Crystal; Space group; Case; observed; Method; Remark; Result
trigonal ordered HfS1.5Se0.5; P3m1, trigonal; -; -; PBE+D3(BJ); -; enthalpy of formation -1.40 eV/atom
monoclinic SnZrS2Se2; Cm, monoclinic; +1.2% biaxial strain in the (100) plane; -; r2SCAN+D3(BJ); -; average volume per atom 25.1 Å3/atom
trigonal Nb3Sn3C4Ge2; P3m1, trigonal; -; -; rev-vdW-DF2; -; density of states within about 0.4 eV of the Fermi energy 0.486 states/eV per atom
monoclinic PtTaSe4; C2/m, monoclinic; at 4 GPa; -; PBE+D3(BJ); -; average volume per atom 20.1 Å3/atom
orthorhombic SiAsCl; Ima2, orthorhombic; -; -; r2SCAN+D3(BJ); -; average electron effective mass 0.63 m₀
cubic Li3BIn; Pm-3m, cubic; -; -; DFT-PBE; -; average volume per atom 16.2 Å3/atom
Ge3SSeTe; P3m1; -; -; PET-OMat-S (machine-learned potential); -; enthalpy of formation -0.16 eV/atom
tetragonal NbFePb2O6; P4/mmm, tetragonal; +2.4% biaxial strain in the (001) plane; unstrained PbFe0.5Nb0.5O3 (perovskite, Cm): band gap 2.55 eV (powder, UV-Vis spectroscopy); DFT-PBE; not the ground state; calculated VBM–CBM gap 0.00 eV